First-principles data

- SiSe2 (Fdd2): vdW-DF3-opt2 theoretical minimum direct band gap 2.212 eV
- Be2Cd2SeTe3 (P3m1): DFT-r2SCAN (remark: without LO-TO splitting) maximum zone-center phonon frequency (no LO-TO splitting) 487 1/cm
- Cd2SiGePAs3 (P1), on the lattice of Zn2SiGePAs3: DFT-HSE06 theoretical minimum direct band gap 1.946 eV
- W3SSe5 (P3m1): r2SCAN+rVV10 volume per atom 20.3 Å3/atom
- MoAs2 (C2/m), P = 5 GPa: DFT-r2SCAN N(E) within ~0.2 eV of EF 0.301 states/eV per atom, G_VRH 104.1 GPa, Young's modulus E in the Hill approximation 260.3 GPa, isotropic Poisson ratio (VRH) 0.251, polycrystalline longitudinal sound velocity 6.150 km/s, transverse elastic wave velocity in the polycrystal 3.547 km/s
- La2Br4ICl (Amm2), P = 2 GPa: DFT-r2SCAN lowest ω_opt(Γ) (< 0 if imaginary) 55.88 1/cm, mean high-frequency relative permittivity 4.438, isotropically averaged refractive index n(λ → ∞) 2.107
- CdCu2SiS2Te2 (C2), uniaxial [001] strain of -1%: DFT-HSE06 theoretical minimum direct band gap 1.690 eV, E_strain 0.345 meV atom⁻¹, uniaxial stress σ (positive in tension) -0.464 GPa
- CaPbS2 (R-3m): DFT-HSE06 theoretical Eg 2.42 eV
- Al3RhRu2 (Cmmm): DFT-r2SCAN (remark: without LO-TO splitting) maximum zone-center phonon frequency (no LO-TO splitting) 348 1/cm
- MgHgSn2P4 (I-4): DFT (LDA) theoretical Eg 0.42 eV
- L10 PtCo (P4/mmm): DFT-HSE06 (remark: doubtful: the cell isn't fully relaxed; without LO-TO splitting) maximum zone-center phonon frequency (no LO-TO splitting) 216 1/cm
- AuRu2Y3 (P4/mmm), +3% [100] uniaxial strain, lateral dimensions fixed: DFT-PBEsol N(E) within ~0.2 eV of EF 0.541 states/eV per atom, E_strain 10.40 meV atom⁻¹, uniaxial stress σ (positive in tension) 5.305 GPa
- NaRb5H6 (P-62m): DFT-HSE06 theoretical Eg 3.62 eV
- Ca3Sn2PbTe6 (C2/m): DFT-PBEsol average electron effective mass 0.11 m₀
- MgRbH2F (P4/mmm): DD-RSH-CAM theoretical Eg 5.52 eV
- GeSi5 (P3m1): PET-OMAD-S (machine-learned potential) elastic stiffness constant C44 43.31 GPa, isotropic Poisson ratio (VRH) 0.258, Vickers hardness HV from an empirical formula 7.354 GPa, polycrystalline longitudinal sound velocity 7.184 km/s, transverse elastic wave velocity in the polycrystal 4.106 km/s, Debye temperature (elastic) 497.0 K
- WTaTi2N2 (P4mm): DFT-r2SCAN N(E) within ~0.2 eV of EF 0.844 states/eV per atom, direction-averaged Drude plasma frequency 4.665 eV, bare in-plane plasma frequency ωp,ab 5.573 eV, intraband plasma frequency ωp (E ∥ c) 1.782 eV, directionally averaged resistivity–mean free path product 8.726 10⁻¹⁶ Ω m², bulk resistivity × MFP, basal plane 6.224 10⁻¹⁶ Ω m²
- Ag2ZnGeS4 (I-42m): DFT (LDA) theoretical minimum direct band gap 0.402 eV; vs lab value: band gap 2.5 eV (tetragonal)
- SrAg2PbS4 (I-42m): HISS (remark: doubtful: the cells may differ in a second way, such as a distortion that only some of them made, so their differences needn't come from the stated change; without LO-TO splitting) maximum zone-center phonon frequency (no LO-TO splitting) 325 1/cm
- MoTa2N3 (R32): rev-vdW-DF2 N(E) within ~0.2 eV of EF 0.394 states/eV per atom
- SnZr6Ag (P-6m2): DFT-HSE06 (remark: doubtful: it includes the strain energy of another functional's geometry) ΔHf -0.15 eV per atom
- CuRh2Mo (I4/mmm): DFT-HSE06 ΔHf -0.17 eV per atom
- MgScNO (P4/mmm), +2.4% uniaxial strain along [001], other dimensions held: DFT-r2SCAN E_strain 5.956 meV atom⁻¹, uniaxial stress σ (positive in tension) 7.536 GPa
- Al2Ti (Pmmn): DFT-r2SCAN volume per atom 16.4 Å3/atom; vs lab value: Al2Ti (Cmmm): volume 16.09 Å³/atom (diffraction)
- Mn3Nb2Si (R-3m): DFT-HSE06 (remark: doubtful: the cells may be in different spin or electronic states, so their differences needn't come from the stated change) ΔHf 0.00 eV per atom
- Ag4Ti2S2Te3Se (P1): DFT-r2SCAN (remark: without LO-TO splitting) maximum zone-center phonon frequency (no LO-TO splitting) 378 1/cm
- AuNa2Ag (I-4m2): DFT-PBEsol N(E) within ~0.4 eV of EF 0.279 states/eV per atom, highest phonon frequency at q = 0 for the cell used in the calculation 213.8 1/cm
- In3Ga2P2Sb3 (R3m): DFT-PBEsol ΔHf -0.07 eV per atom
- In4PN2Sb (Pm): mBEEF N(E) within ~0.4 eV of EF 0.147 states/eV per atom
- HgCdRb2Sb2 (P-6m2): DFT-PBEsol volume per atom 36.4 Å3/atom
- Lu4SnC2P (P-6m2): PET-OMat-S (machine-learned potential) G_VRH 50.02 GPa, Young's modulus E in the Hill approximation 125.8 GPa, elastic stiffness constant C11 153.2 GPa, elastic stiffness constant C12 55.98 GPa, elastic stiffness constant C13 47.45 GPa, elastic stiffness constant C33 170.0 GPa
- Al2CuKSe4 (I-4): DFT-PBEsol (remark: without LO-TO splitting) maximum zone-center phonon frequency (no LO-TO splitting) 364 1/cm